At the PET-OMat-S (machine-learned potential) level, rutile MgF2 (P42/mnm) shows an average volume per atom of 11.4 Å³/atom. In experiments on it, the volume is 10.87 Å³/atom (diffraction).
At the PBEsol level, ZrN (P6_3/mmc) shows an average volume per atom of 11.8 Å³/atom. In experiments on ZrN (Fm-3m), the volume is 11.99 Å³/atom (diffraction).
According to PBEsol, B3P2Sb (Imm2) has an average volume per atom of 13.4 Å³/atom.
According to PBE, CaF2-type PtGa2 has an average volume per atom of 18.2 Å³/atom. In experiments on PtGa2 (Fm-3m), the volume is 17.21 Å³/atom (diffraction).
At the PET-MAD-S 1.6+D3(BJ) (machine-learned potential) level, 2H-SiC (P6_3mc) shows an average volume per atom of 10.3 Å³/atom. Experimentally, it has a volume of 10.34 Å³/atom (diffraction).
At the PBE+D3(BJ) level, ordered Ge0.75Si0.25 (P3m1) (biaxially strained by -3% in the (0001) plane) shows an average volume per atom of 21.1 Å³/atom.
At the PBEsol+U level, half-Heusler LiZnAs (F-43m) (at 16 GPa) shows an average volume per atom of 14.0 Å³/atom.
According to PBEsol, zinc-blende BP (-1% strain applied along the [110] axis) has an average volume per atom of 11.5 Å³/atom. Experiment gives unstrained BP (F-43m) a volume of 11.68 Å³/atom (diffraction).
According to PBEsol, TiAlRu2 (P4/mmm) has an average volume per atom of 13.7 Å³/atom.
At the PET-OMAD-S (machine-learned potential) level, ordered In0.5Al0.5P0.5As0.5 (Pmm2) shows an average volume per atom of 24.0 Å³/atom.
At the LAK level, ordered Hf0.25Ti0.75 (Pm-3m) shows an average volume per atom of 19.6 Å³/atom.
At the PBE level, rock-salt HfN (at 4.5 gigapascals) shows an average volume per atom of 11.5 Å³/atom. When HfN (Fm-3m) at ambient pressure is measured, the volume is 11.53 Å³/atom (diffraction).
At the PET-MAD-S 1.6 (machine-learned potential) level, TlBiS2 (R-3m) shows an average volume per atom of 27.4 Å³/atom. As measured, TlBiS2 (R-3m) has a volume of 26.59 Å³/atom (295 K, diffraction).
At the PET-OMAD-S (machine-learned potential) level, Cs2AgBiBr6 (Fm-3m) shows an average volume per atom of 35.0 Å³/atom.
At the PBE level, Li3Au (Fm-3m) shows an average volume per atom of 15.4 Å³/atom. Experimentally, it has a volume of 15.64 Å³/atom (diffraction).
At the r²SCAN level, YB6 (Pm-3m) (biaxially strained by +3% in the (001) plane) shows an average volume per atom of 10.3 Å³/atom.
At the r²SCAN level, D022 TiAl3 (+1.6% strain applied along the [001] axis) shows an average volume per atom of 15.8 Å³/atom.
At the PBEsol level, 3R-CuGaO2 (biaxially strained by -1.2% in the (0001) plane) shows an average volume per atom of 10.7 Å³/atom. In experiments on unstrained CuGaO2 (R-3m), the volume is 11.32 Å³/atom (diffraction).
According to PBE, ordered W0.5Mo0.5 (Cmmm) has an average volume per atom of 15.9 Å³/atom.
According to PBEsol, alpha-AlH3 (biaxially strained by +1.5% in the (0001) plane) has an average volume per atom of 8.2 Å³/atom. Measurements on unstrained AlH3 (Pnnm) find a volume of 9.52 Å³/atom (293 K, diffraction).
At the WC level, cubic SrF2 (Fm-3m) (biaxially strained by -0.75% in the (110) plane) shows an average volume per atom of 15.8 Å³/atom. In experiments on unstrained SrF2 (Fm-3m), the volume is 15.54 Å³/atom (diffraction).
At the PET-OMAD-S (machine-learned potential) level, B2 MgSc (Pm-3m) shows an average volume per atom of 22.6 Å³/atom.
According to MACE-MPA-0 (machine-learned potential), AgZnN (F-43m) has an average volume per atom of 13.8 Å³/atom.
According to PET-OMat-S (machine-learned potential), IrRhAl2 (P4/mmm) (periodic 1/1 multilayer) has an average volume per atom of 13.6 Å³/atom.